Calculated properties

Ni$_3$Pd$_3$Cd$_2$ (space group P$\bar{6}$m2, hexagonal), m/n superlattice, m = 1, n = 1 by PBEsol+DMFT => calculated band gap 0.0 eV
chalcopyrite ZnSnP$_2$ (space group I$\bar{4}$2d, tetragonal) by hybrid DFT (HSE06) => volume 23 Å³ per atom
Sr$_2$Pd$_4$ZnGe$_3$ (space group P$\bar{4}$m2, tetragonal) by DFT (PBEsol) => formation energy -0.7 eV per atom
PbMgSeTe (space group P6$_3$mc, hexagonal) by AM05 => electron effective mass 0.33 electron masses
Ba$_2$La$_2$Cu$_2$Se$_3$S$_3$ (space group Pm, monoclinic), m/n superlattice, m = 1, n = 1 by PET-MAD-S 1.6 (machine-learned potential) => formation energy -1.9 eV per atom
TaNbPd (space group P4/nbm, tetragonal), m/n superlattice, m = 2, n = 2 by SevenNet-l3i5 (machine-learned potential) => volume 18 Å³ per atom
Al$_2$SSe$_2$ (space group I4$_1$md, tetragonal) by DFT (PBEsol) => volume 27 Å³ per atom
Ca$_2$In$_2$S$_5$, two-dimensional (2D) nanosheet by r2SCAN+D3(BJ) => ionization energy 5.9 eV
Y$_2$PdAl (space group Amm2, orthorhombic) by DFT (LDA) => density of states within about 0.4 eV of the Fermi level 0.983 states/eV per atom
MoMnFeGa (space group F$\bar{4}$3m, cubic) by DFT (r2SCAN) => density of states within about 0.4 eV of the Fermi level 0.353 states/eV per atom
Sr$_2$FeRuO$_6$ (space group Fm$\bar{3}$m, cubic) by DFT (LDA) => magnetic moment 0.6 μB per atom
CVMo (space group P3m1, trigonal), m/n superlattice, m = 1, n = 1 by RPA@r2SCAN => formation energy -0.3 eV per atom
Ba$_2$Cu$_2$BiAs (space group P$\bar{6}$m2, hexagonal), m/n superlattice, m = 1, n = 1 by PET-MAD-S 1.6 (machine-learned potential) => formation energy -0.8 eV per atom
Ni$_2$AgPb (space group I4/mmm, tetragonal) by DFT (r2SCAN) => volume 15 Å³ per atom
Au$_3$GaTe$_4$ (space group I$\bar{4}$2m, tetragonal) by r2SCAN+D4 => density of states within about 0.4 eV of the Fermi level 0.469 states/eV per atom
CaCe$_3$Se$_2$S$_2$ (space group Cmmm, orthorhombic), m/n superlattice, m = 1, n = 1 by PET-OMat-S (machine-learned potential) => formation energy -1.9 eV per atom
CaPd$_2$SiP (space group I4mm, tetragonal) by LAK => density of states within about 0.4 eV of the Fermi level 0.402 states/eV per atom
HgCN$_2$ (space group R$\bar{3}$m, rhombohedral) by DFT (PBEsol) => formation energy 0.5 eV per atom; vs measured: HgCN2 (phase not stated): formation enthalpy 276 kJ/mol (298 K)
GeSSe (space group C2/m) by DFT (LDA) => hole mass (harmonic mean over directions) 1.488 m_e
SrLaLiSTe$_2$ (space group Cmcm, orthorhombic) by DFT (r2SCAN) => calculated band gap 1.4 eV
Zn$_2$GaMg (space group C2/m, monoclinic) by DFT (r2SCAN) => mean distance from Mg to its 12 nearest neighbours 2.867 Å
Mg$_4$RhNi$_2$Ag (space group R$\bar{3}$m, rhombohedral) by BLYP (remark: doubtful: it includes the strain energy of another functional's geometry) => formation energy -0.3 eV per atom
Nb2NiPt (space group Pmm2), 3 + 3 superlattice by PET-OMat-S (machine-learned potential) => formation energy -0.4 eV per atom
Sc$_3$Sb$_2$Te (space group P$\bar{3}$m1, trigonal) by DFT (PBEsol) => formation energy -1.1 eV per atom
ZrSnS$_2$Te$_2$ (space group Cm, monoclinic) by rVV10 => formation energy -0.7 eV per atom
V$_2$AlC MAX phase (space group P6$_3$/mmc, hexagonal) by DFT (r2SCAN) => formation energy -0.6 eV per atom; vs measured: formation enthalpy -188 kJ/mol (give or take 0.037, at 298 K, from a reaction's equilibrium temperature)
AgCu$_2$I$_4$ (space group P$\bar{4}$2m, tetragonal) by DFT (r2SCAN) => calculated band gap 0.0 eV
Cu3Au-type TiIr$_3$ by DFT (r2SCAN) => formation energy -0.8 eV per atom
Mn$_2$Ga$_2$Se$_5$, two-dimensional (2D) nanosheet, bilayer, 0° twist, Se atop Ga by hybrid DFT (HSE06) => ionization energy 4.5 eV
IrRh$_2$Ga$_3$ (space group P4/mmm, tetragonal) by DFT (r2SCAN) => calculated band gap 0.0 eV
HfZrCSe (space group P$\bar{6}$m2, hexagonal) by N12 => volume 15 Å³ per atom
Mg$_4$NiPdAl$_2$ (space group P$\bar{6}$m2, hexagonal), m/n superlattice, m = 1, n = 1 by PBEsol+DMFT => largest lasting moment of a d shell in the paramagnet 0.022 μB, largest instantaneous moment of a d shell 0.903 μB, mass enhancement of the quasiparticles 1.042